Calculated properties

hexagonal CaRuAs (P$\bar{6}$m2); PBEsol (remark: without LO-TO splitting); highest zone-center phonon frequency 290 cm⁻¹
trigonal HfSn$_{3}$S$_{4}$Se$_{4}$ (P3m1); rVV10 (remark: doubtful: the gap is so narrow that the bands may be inverted); mean electron effective mass 0.53 electron masses
monoclinic Fe$_{2}$Pt$_{3}$Co (C2/m); PBEsol+SOC; density of states within about 0.2 eV of the Fermi level 0.866 states/eV per atom; largest spin moment on one atom 3.026 μB; largest orbital moment on one atom, in size 0.077 μB
tetragonal Y$_{2}$TiNbSi$_{2}$ (P$\bar{4}$m2); r2SCAN (remark: doubtful: two programs disagree under PBEsol); net magnetic moment 0.1 μB per atom
rhombohedral K$_{4}$ZnSb$_{2}$ (R$\bar{3}$m); SCAN0; calculated band gap 2.2 eV
orthorhombic Cu$_{3}$Si (Cmmm); HSE06 (remark: doubtful: it includes the strain energy of another functional's geometry); formation energy 0.0 eV per atom [experimental value: Cu3Si (phase not stated): formation enthalpy = -13.6 kJ/mol]
ScCo2Sn (Fm-3m); r2SCAN; net magnetic moment 0.3 μB per atom [experimental value: saturation moment per atom = 0.255 μB (at 4.2 or 5 K)]
tetragonal Mn$_{2}$FeIn (P4/mmm); PBEsol; formation energy 0.3 eV per atom
ScOI (C2/m); HSE06+D3(BJ); volume 21 Å³ per atom
monoclinic GaB$_{3}$N$_{4}$ (Pm); PET-MAD-S 1.6 (machine-learned potential); volume 8 Å³ per atom
hexagonal KRbS (P6$_{3}$/mmc); HSE03; calculated band gap 2.6 eV
Mg2Cd3ZnTe6 (C222); PBEsol (remark: without LO-TO splitting); highest zone-center phonon frequency 260 cm⁻¹
3R-WS$_{2}$; LDA; volume 17 Å³ per atom [experimental value: volume = 17.74 Å³/atom (diffraction)]
monoclinic Mg$_{2}$Cd$_{2}$Hg$_{2}$TeS$_{5}$ (C2), -3% uniaxial strain along [010]; MACE-MPA-0 (machine-learned potential); volume 27 Å³ per atom
tetragonal BiTe$_{3}$ (P4/mmm); HSE06 (remark: doubtful); density of states within about 0.2 eV of the Fermi level 0.453 states/eV per atom
orthorhombic BaSeS (Cmcm); LDA; calculated smallest direct gap 1.053 eV